compound & space group & system & observed & theory & remark & result \\
\hline
CuInSn intermetallic & No. 10 & - & - & PBEsol & - & electronic density of states near the Fermi level (within about 0.2 eV) 0.318 states/eV per atom; Drude plasma energy ħω_p averaged over directions 6.904 eV; ρ$_{0λ}$ averaged over transport directions 11.49 10⁻¹⁶ Ω m² \\
YSF & P63mc & - & - & PBEsol & without LO-TO splitting & maximum zone-center phonon frequency (no LO-TO splitting) 333 1/cm \\
GeS2 & I-42d & +1.2% uniaxial strain along [110] & - & PBEsol on HSE06 bands+SOC & - & μ$_{n}$ (directional avg., T = 300 K) 15.38 cm² V⁻¹ s⁻¹; electron mobility μ$_{e}$ in the loading direction at room temperature 12.96 cm² V⁻¹ s⁻¹; μ$_{n}$ (⊥ stress, avg., 300 K) 16.58 cm² V⁻¹ s⁻¹; 300 K hole mobility μ$_{p}$, avg. over crystal directions 33.53 cm² V⁻¹ s⁻¹; hole mobility along the stress direction at room temperature 28.79 cm² V⁻¹ s⁻¹; average hole mobility perpendicular to the stress at room temperature 35.90 cm² V⁻¹ s⁻¹ \\
MgZn$_{4}$SSe$_{4}$ & No. 160 & - & - & PET-OMat-S (machine-learned potential) & - & elastic modulus C$_{44}$ 20.89 GPa; Hill-averaged Poisson ratio 0.302; speed of sound (longitudinal, polycrystalline) 4.438 km/s; speed of sound (shear waves, polycrystal) 2.364 km/s; θ$_{D}$ from the mean sound velocity 274.3 K \\
AuInS2 & P-4m2 & - & - & PBEsol & - & mean atomic volume 24 Å3/atom \\
AuGaSe2 & P42/m & +1% biaxial strain in the (110) plane & - & r2SCAN & - & strain energy E$_{s}$ 0.647 meV/atom; average in-plane stress (σ$_{xx}$ + σ$_{yy}$)/2 (tensile > 0) 0.334 GPa \\
LiSnN (lithium tin nitride) & No. 186 & - & - & r2SCAN & - & D$_{calc}$ 5.108 g/cc; mean nearest-neighbor separation 2.199 Å; lattice constant a 3.245 Å; cell parameter along the c axis 9.957 Å; mean distance between the tin site and the 3 closest atoms 2.200 Å \\
ScB$_{2}$C$_{2}$ & No. 140 & - & - & PBEsol & - & resistivity ρ at 300 K 19 μΩ·cm \\
SrO2 & C2/c & at 10 GPa & - & PBEsol & - & computed band gap 2.6 eV \\
PtZn2Si & P63/mmc & on the lattice of PtZn2Al & - & HSE06 & - & electronic density of states near the Fermi level (within about 0.2 eV) 0.160 states/eV per atom \\
ordered TiSi$_{0.5}$Sn$_{0.5}$ & No. 119 & - & - & optPBE-vdW & without LO-TO splitting & maximum zone-center phonon frequency (no LO-TO splitting) 286 1/cm \\
Mg$_{6}$ZnO$_{7}$ (magnesium zinc oxide) & No. 166 & - & - & mBJ & - & computed band gap 5.4 eV \\
InAl$_{2}$P$_{2}$As & No. 156 & - & - & mBJ & - & m$_{e}$* 0.39 m₀ \\
Li$_{2}$TiF$_{6}$ (lithium titanium fluoride) & No. 162 & - & Li2TiF6 (P42/mnm): volume 10.64 Å³/atom (diffraction) & LDA+U & - & mean atomic volume 10 Å3/atom \\
CaSn$_{2}$Te$_{3}$ (calcium tin telluride) & No. 164 & - & - & PBEsol & - & lowest optical-branch frequency at the BZ center (negative for an imaginary mode) 54.10 1/cm \\
Mg$_{2}$YFe$_{2}$ intermetallic & No. 139 & - & - & r2SCAN & - & lattice constant a 4.143 Å; cell parameter along the c axis 11.54 Å; D$_{calc}$ 4.177 g/cc; mean nearest-neighbor separation 2.577 Å \\
Zr$_{3}$SnH (zirconium tin hydride) & No. 221 & - & - & PBEsol & - & mean atomic volume 17 Å3/atom \\
V4S3O3 & C2 & - & - & LDA & - & net magnetization 0.7 μB per atom \\
Al$_{8}$AsN$_{7}$ & No. 216 & - & - & SCAN+rVV10 & - & mean atomic volume 12 Å3/atom \\
Ti5WCu2 & I4/mmm & - & - & r²SCAN+SOC & - & formation energy from the elements 0.0 eV per atom \\
Ga$_{3}$B$_{2}$NP$_{4}$ & No. 160 & - & - & HISS & - & m$_{e}$* 0.26 m₀ \\
MgIn2GeN4 & I-42m & - & - & PET-OMat-S (machine-learned potential) & - & lowest optical-branch frequency at the BZ center (negative for an imaginary mode) 133.5 1/cm \\
MgZrN2 & I41/amd & - & - & PET-OMat-S (machine-learned potential) & - & formation energy from the elements -1.4 eV per atom \\
Cu$_{2}$Te (copper telluride) & No. 194 & - & - & HSEsol & - & computed E$_{g}$^dir 0.224 eV \\
Hf$_{2}$VCN$_{2}$ & No. 8 & - & - & PBEsol+DMFT & - & largest screened d-shell local moment in the paramagnetic phase 0.377 Bohr magnetons; largest instantaneous d-shell moment m$_{inst}$ 1.736 Bohr magnetons; mass enhancement m*/m 1.231 \\
Gd$_{3}$ScC (gadolinium scandium carbide) & No. 221 & on the lattice of Gd3ScO & - & optB86b-vdW+U & - & electronic density of states near the Fermi level (within about 0.2 eV) 1.227 states/eV per atom; spin polarization near the Fermi level 14.80 %; largest local magnetic moment (spin contribution) 7.014 Bohr magnetons \\
MgCdZnSe$_{3}$ (magnesium cadmium zinc selenide) & No. 160 & on the lattice of MgCdZnS3 & - & HSE06 & - & lowest optical-branch frequency at the BZ center (negative for an imaginary mode) 17.06 1/cm \\
In$_{2}$Te$_{5}$ (indium telluride) & No. 87 & -4.5% biaxial strain in the (001) plane & - & LDA & without LO-TO splitting & maximum zone-center phonon frequency (no LO-TO splitting) 197 1/cm \\
PtBiTe (platinum bismuth telluride) & No. 31 & - & - & vdW-DF-cx & - & electronic density of states near the Fermi level (within about 0.2 eV) 0.518 states/eV per atom \\
IrGe$_{2}$ (iridium germanide) & No. 225 & - & - & PBEsol & - & elastic modulus C$_{44}$ 28.14 GPa; Hill-averaged Poisson ratio 0.423; speed of sound (longitudinal, polycrystalline) 4.194 km/s; speed of sound (shear waves, polycrystal) 1.535 km/s; θ$_{D}$ from the mean sound velocity 201.1 K \\
InTiPt$_{6}$ intermetallic & No. 123 & - & - & r²SCAN+SOC & - & electronic density of states near the Fermi level (within about 0.2 eV) 0.500 states/eV per atom \\
Ta$_{2}$W$_{2}$Ru intermetallic & No. 139 & - & - & r2SCAN & - & lattice constant a 3.184 Å; cell parameter along the c axis 16.00 Å; D$_{calc}$ 17.02 g/cc; mean nearest-neighbor separation 2.742 Å \\